Calculated properties

crystal  symmetry  system  lab value  functional  remark  result
monoclinic CaBaH2O2At2  Cm, #8  -  -  DFT (PBEsol)  -  wavenumber of the lowest-lying optical phonon at the Brillouin zone centre (negative if imaginary) 29.50 cm⁻¹
Ba3SrO8  Imm2  -  -  hybrid DFT (HSE06)  -  formation enthalpy -1.86 eV per atom
orthorhombic In2STe2  Imm2, #44  -  -  r2SCAN+D3(BJ)  -  calculated Eg^dir 1.495 eV
hexagonal CoRh2Mo3  P-6m2, #187  -  -  MACE-MPA-0 (machine-learned potential)  -  GH 92.87 GPa; Hill-averaged Young's modulus 248.9 GPa; stiffness matrix element C11 406.2 GPa; stiffness matrix element C12 234.2 GPa; stiffness matrix element C13 160.0 GPa; stiffness matrix element C33 416.1 GPa
trigonal AlIn5P4As2  P3m1, #156  -  -  DFT-LDA  -  calculated energy gap 0.24 eV
LaAgOS  P4/nmm  -  -  PET-OMAD-S (machine-learned potential)  -  GH 33.53 GPa; Hill-averaged Young's modulus 88.15 GPa; stiffness matrix element C11 135.8 GPa; stiffness matrix element C12 39.16 GPa; stiffness matrix element C13 53.75 GPa; stiffness matrix element C33 151.2 GPa
rhombohedral Zn2Hg2MgS5  R3m, #160  -  -  mBJ  -  average electron effective mass 0.25 m_0
InHBr  Immm  -  -  DFT (PBEsol)  -  atomic volume 26.1 Å3/atom
tetragonal NiFe2Hf3  P4/mmm, #123  -  -  DFT (r2SCAN)  without LO-TO splitting  highest-frequency Γ mode without LO–TO splitting 235 cm⁻¹
W3TaN4  Pm  -  -  PET-MAD-S 1.6 (machine-learned potential)  without LO-TO splitting  highest-frequency Γ mode without LO–TO splitting 756 cm⁻¹
trigonal PtNiAs2  P-3m1, #164  -  -  hybrid DFT (HSE06)  without LO-TO splitting  highest-frequency Γ mode without LO–TO splitting 250 cm⁻¹
monoclinic Zr3HfY4Sb4  C2/m, #12  -  -  DFT (r2SCAN)  -  formation enthalpy -0.93 eV per atom
orthorhombic Y2S2Se  Immm, #71  same cell size and shape as Sc2S2Se  -  HSEsol  -  calculated Eg^dir 2.598 eV
NiAs-type aluminum arsenide  P63/mmc, #194  biaxial ε∥ = -1.2%, (0001) plane  unstrained AlAs (zinc blende, F-43m): highest zone-centre phonon 363 cm⁻¹ (Raman)  GFN1-xTB (tight binding)  doubtful: it relaxed to a cell whose proportions differ from the given one's by over 8%; without LO-TO splitting  highest-frequency Γ mode without LO–TO splitting 288 cm⁻¹
rhombohedral Ga5N2P2As  R3m, #160  -  -  DFT (r2SCAN)  doubtful: two programs disagree under PBEsol  c 44.67 Å
cubic Cd2AuHf  F-43m, #216  -  -  hybrid DFT (HSE06)  without LO-TO splitting  highest-frequency Γ mode without LO–TO splitting 141 cm⁻¹
Mg2Y3Sc  P4/mmm  -1.5% uniaxial strain along [100]  -  DFT (r2SCAN)  -  density of states within about 0.2 eV of the Fermi energy 1.314 states/eV per atom; ΔE vs. the undeformed cell 0.539 meV atom⁻¹; uniaxial stress (tension positive) -0.533 GPa
tetragonal Al2PBi  I-42d, #122  under uniaxial strain of +3% in the [001] direction  -  hybrid DFT (HSE06)  -  calculated energy gap 1.59 eV
tetragonal Al7Rh  P4/mmm, #123  -  -  DFT (r2SCAN)  -  intrinsic resistivity at 300 K 6.9 μΩ cm
BaMgS2  Cmcm  -  -  DFT (PBEsol)  without LO-TO splitting  highest-frequency Γ mode without LO–TO splitting 405 cm⁻¹
tetragonal InPd5  P4/mmm, #123  -  -  DFT (PBEsol)  doubtful: the cell is unstable against strain in DFT  stiffness matrix element C11 167.2 GPa; stiffness matrix element C12 193.7 GPa; stiffness matrix element C13 162.2 GPa; stiffness matrix element C33 231.6 GPa; stiffness matrix element C44 75.45 GPa
orthorhombic ZnPtCa2  Amm2, #38  -  -  DFT (PBEsol)  -  atomic volume 23.6 Å3/atom
Zr4Se3S  I4mm  -  -  DFT (PBEsol)  -  formation enthalpy -1.38 eV per atom
tetragonal MoTi2Si  P42/mmc, #131  -  -  LAK  -  density of states within about 0.2 eV of the Fermi energy 1.194 states/eV per atom